First-principles data

Q: What does r²SCAN give for tetragonal Al3Pd2Ni [P4/mmm]?
A: The plasma frequency is 7.25 eV, the rms Fermi velocity is 9.03 ×10⁵ m/s, the resistivity times mean free path is 8.68 ×10⁻¹⁶ Ω m², the lowest plasma frequency is 6.77 eV, the highest plasma frequency is 7.47 eV and the resistivity times mean free path along best axis is 8.08 ×10⁻¹⁶ Ω m².

Task: estimate the r²SCAN result for ScZr2GaC [P4/mmm].
Answer: plasma frequency 3.73 eV, rms Fermi velocity 4.73 ×10⁵ m/s, resistivity times mean free path 16.8 ×10⁻¹⁶ Ω m², lowest plasma frequency 3.64 eV, highest plasma frequency 3.91 eV and resistivity times mean free path along best axis 15.2 ×10⁻¹⁶ Ω m²

Q: What does r²SCAN give for orthorhombic InCu3Sr4 [Pmm2]?
A: The plasma frequency is 3.33 eV, the rms Fermi velocity is 4.18 ×10⁵ m/s, the resistivity times mean free path is 20.9 ×10⁻¹⁶ Ω m², the lowest plasma frequency is 2.33 eV, the highest plasma frequency is 4.11 eV and the resistivity times mean free path along best axis is 14.6 ×10⁻¹⁶ Ω m².

Task: estimate the r²SCAN+rVV10 result for rhombohedral Ce3Na5Se8 [R-3m].
Answer: plasma frequency 0.12 eV, rms Fermi velocity 0.10 ×10⁵ m/s, resistivity times mean free path 419 ×10⁻¹⁶ Ω m², lowest plasma frequency 0.01 eV, highest plasma frequency 0.14 eV and resistivity times mean free path along best axis 283 ×10⁻¹⁶ Ω m²

Task: estimate the r²SCAN result for tetragonal nickel monogermanide (NiGe) [P4/nmm].
Answer: plasma frequency 5.42 eV, rms Fermi velocity 7.14 ×10⁵ m/s, resistivity times mean free path 13.2 ×10⁻¹⁶ Ω m², lowest plasma frequency 5.29 eV, highest plasma frequency 5.66 eV and resistivity times mean free path along best axis 11.2 ×10⁻¹⁶ Ω m²

Q: What does r²SCAN give for Sc2Co7 [C2/m]?
A: The plasma frequency is 3.93 eV, the rms Fermi velocity is 2.93 ×10⁵ m/s, the resistivity times mean free path is 12.6 ×10⁻¹⁶ Ω m², the lowest plasma frequency is 3.75 eV, the highest plasma frequency is 4.26 eV and the resistivity times mean free path along best axis is 11.0 ×10⁻¹⁶ Ω m².

Task: estimate the r²SCAN result for Au4Zn2In [Cmcm].
Answer: plasma frequency 6.29 eV, rms Fermi velocity 10.1 ×10⁵ m/s, resistivity times mean free path 13.5 ×10⁻¹⁶ Ω m², lowest plasma frequency 5.09 eV, highest plasma frequency 7.22 eV and resistivity times mean free path along best axis 10.6 ×10⁻¹⁶ Ω m²

Task: estimate the r²SCAN result for tetragonal Pd7HfP2 [I4/mmm].
Answer: plasma frequency 3.81 eV, rms Fermi velocity 4.89 ×10⁵ m/s, resistivity times mean free path 17.6 ×10⁻¹⁶ Ω m², lowest plasma frequency 2.87 eV, highest plasma frequency 4.20 eV and resistivity times mean free path along best axis 14.1 ×10⁻¹⁶ Ω m²

Q: What does r²SCAN give for orthorhombic Pt5PdHf2 [Pbam]?
A: The plasma frequency is 2.38 eV, the rms Fermi velocity is 7.73 ×10⁵ m/s, the resistivity times mean free path is 73.5 ×10⁻¹⁶ Ω m², the lowest plasma frequency is 2.35 eV, the highest plasma frequency is 2.41 eV and the resistivity times mean free path along best axis is 72.7 ×10⁻¹⁶ Ω m².

Q: What does r²SCAN give for cubic columbium (Nb) [Im-3m]?
A: The plasma frequency is 9.34 eV, the rms Fermi velocity is 6.58 ×10⁵ m/s and the resistivity times mean free path is 3.96 ×10⁻¹⁶ Ω m².
Measurements on it find a plasma energy of 7.91 eV (from infrared Drude fit, optical) and a product of resistivity and mean free path of 3.7 10⁻¹⁶ Ω m² (the empirical constant of Goodman and Kuhn).

Q: What does r²SCAN give for orthorhombic Sn2Sc [Cmmm]?
A: The plasma frequency is 4.38 eV, the rms Fermi velocity is 6.73 ×10⁵ m/s, the resistivity times mean free path is 18.5 ×10⁻¹⁶ Ω m², the lowest plasma frequency is 4.06 eV, the highest plasma frequency is 4.61 eV and the resistivity times mean free path along best axis is 17.3 ×10⁻¹⁶ Ω m².

Q: What does r²SCAN give for Sc5Si3 [P63/mcm]?
A: The plasma frequency is 1.74 eV, the rms Fermi velocity is 1.93 ×10⁵ m/s, the resistivity times mean free path is 33.6 ×10⁻¹⁶ Ω m², the lowest plasma frequency is 1.70 eV, the highest plasma frequency is 1.76 eV and the resistivity times mean free path along best axis is 31.2 ×10⁻¹⁶ Ω m².